Simulation summary

monoclinic TiPt2Ge3 [#6] | r2SCAN+SOC | electronic DOS in a window of about ±0.2 eV centered on the Fermi energy 0.483 states/eV per atom
rhombohedral V2O3, -3% biaxial strain in the (10-10) plane | optB88-vdW+U | electronic DOS in a window of about ±0.2 eV centered on the Fermi energy 0.213 states/eV per atom | spin polarization near EF 100 % | maximum atom-resolved spin moment 1.925 Bohr magnetons [experiment: unstrained V2O3 (R-3c): ordered moment = 1.2 μB (for V)]
trigonal VSi2C3 [#156] | MS1 | electronic DOS in a window of about ±0.2 eV centered on the Fermi energy 0.170 states/eV per atom | spin polarization near EF 74.80 % | maximum atom-resolved spin moment 0.948 Bohr magnetons
AgNbMoAl [P4mm] | GGA-PBEsol | electronic DOS in a window of about ±0.2 eV centered on the Fermi energy 0.810 states/eV per atom | avg. Fermi velocity vF 3.172 10⁵ m/s | Voigt–Reuss–Hill shear modulus 54.15 GPa | E_VRH 145.2 GPa | elastic constant C11 202.8 GPa | elastic constant C12 151.2 GPa
tetragonal Hf5AlN4 [#87], at 6 GPa | r2SCAN+SOC | electronic DOS in a window of about ±0.2 eV centered on the Fermi energy 0.291 states/eV per atom
rhombohedral VSn2S3Se3 [#146] | rVV10 | electronic DOS in a window of about ±0.2 eV centered on the Fermi energy 0.310 states/eV per atom
cubic TaMo3 [#225] | r2SCAN+SOC | electronic DOS in a window of about ±0.2 eV centered on the Fermi energy 0.479 states/eV per atom | avg. Fermi velocity vF 6.916 10⁵ m/s
tetragonal NiIn2 [#123] | BEEF-vdW | electronic DOS in a window of about ±0.2 eV centered on the Fermi energy 0.545 states/eV per atom | avg. Fermi velocity vF 7.036 10⁵ m/s | Voigt–Reuss–Hill shear modulus 31.88 GPa | E_VRH 82.75 GPa | elastic constant C11 119.0 GPa | elastic constant C12 30.35 GPa
cubic RhSn2 [#225] | rev-vdW-DF2 | electronic DOS in a window of about ±0.2 eV centered on the Fermi energy 0.441 states/eV per atom | avg. Fermi velocity vF 7.627 10⁵ m/s | Voigt–Reuss–Hill shear modulus 27.05 GPa | E_VRH 73.81 GPa | elastic constant C11 135.7 GPa | elastic constant C12 67.92 GPa
orthorhombic Ti5Cu [#65], on the lattice of V5Cu | WC | electronic DOS in a window of about ±0.2 eV centered on the Fermi energy 1.490 states/eV per atom
Ta3Mn2Fe [P4/mmm] | LDA | electronic DOS in a window of about ±0.2 eV centered on the Fermi energy 0.615 states/eV per atom | spin polarization near EF 41.22 % | maximum atom-resolved spin moment 0.673 Bohr magnetons
Au4CuGa [Cmmm] | r²SCAN | electronic DOS in a window of about ±0.2 eV centered on the Fermi energy 0.306 states/eV per atom | isotropically averaged Drude plasma energy 8.053 eV | direction-averaged ρλ 8.751 10⁻¹⁶ Ω m²
CoCu2 [P-62m] | AM05 | electronic DOS in a window of about ±0.2 eV centered on the Fermi energy 1.351 states/eV per atom | spin polarization near EF -72.81 % | maximum atom-resolved spin moment 1.538 Bohr magnetons
cubic InNiSb [#216] | TM | electronic DOS in a window of about ±0.2 eV centered on the Fermi energy 0.356 states/eV per atom | avg. Fermi velocity vF 7.193 10⁵ m/s
ScPtGa [P-62m] | r²SCAN | electronic DOS in a window of about ±0.2 eV centered on the Fermi energy 0.604 states/eV per atom
trigonal RhIr2 [#164] | r²SCAN | electronic DOS in a window of about ±0.2 eV centered on the Fermi energy 0.955 states/eV per atom | avg. Fermi velocity vF 6.464 10⁵ m/s | isotropically averaged Drude plasma energy 9.616 eV | in-plane Drude plasma frequency 9.829 eV | ħω_p,c 9.172 eV | direction-averaged ρλ 4.093 10⁻¹⁶ Ω m²
Zr4N [Cmmm] | SCAN+rVV10 | electronic DOS in a window of about ±0.2 eV centered on the Fermi energy 0.615 states/eV per atom
B19 VPt [#51] | mBEEF | electronic DOS in a window of about ±0.2 eV centered on the Fermi energy 0.941 states/eV per atom | avg. Fermi velocity vF 3.362 10⁵ m/s
orthorhombic InBPSb [#25] | r2SCAN+D4 | electronic DOS in a window of about ±0.2 eV centered on the Fermi energy 0.205 states/eV per atom
trigonal Zr3TiBi2Sb2 [#156] | r2SCAN+SOC | electronic DOS in a window of about ±0.2 eV centered on the Fermi energy 0.434 states/eV per atom
monoclinic SrCu2Ga [#12] | HSE | electronic DOS in a window of about ±0.2 eV centered on the Fermi energy 0.392 states/eV per atom | avg. Fermi velocity vF 7.452 10⁵ m/s
Heusler MnCo2Ge, +1.6% uniaxial strain along [111], other dimensions held | LAK | electronic DOS in a window of about ±0.2 eV centered on the Fermi energy 0.388 states/eV per atom | avg. Fermi velocity vF 5.007 10⁵ m/s | spin polarization near EF 30.43 % | maximum atom-resolved spin moment 3.323 Bohr magnetons [experiment: unstrained MnCo2Ge (Fm-3m): ordered moment = 3.25 μB (for Mn, XMCD)]
orthorhombic Pt2AuZn [#25], on the lattice of Pt2CuZn | WC | electronic DOS in a window of about ±0.2 eV centered on the Fermi energy 0.420 states/eV per atom | avg. Fermi velocity vF 6.185 10⁵ m/s
tetragonal LaScPt2Zn [#119], +1.5% biaxial strain in the (001) plane | r2SCAN+SOC | electronic DOS in a window of about ±0.2 eV centered on the Fermi energy 0.665 states/eV per atom | strain energy 3.699 meV per atom | average in-plane stress (tensile positive) 1.807 GPa